LaCuOSe (P4/nmm, no. 129) | WC | calculated smallest direct gap: 1.456 eV [expt.: band gap = 2.8 eV (direct)]
SnSiO4 (P-421m) | HSE06@PBE | calculated smallest direct gap: 3.584 eV
ordered ZnSe0.5Te0.5 (P3m1, no. 156) | B3PW91 | calculated smallest direct gap: 1.681 eV [expt.: ZnSe0.5Te0.5 (alloy, F-43m): band gap = 2.3 eV]
stannite Cu2ZnGeSe4 (I-42m, no. 121) | hybrid DFT (HSE06) | calculated smallest direct gap: 0.788 eV [expt.: Cu2ZnGeSe4 (I-4): band gap = 1.38 eV (powder, diffuse reflectance)]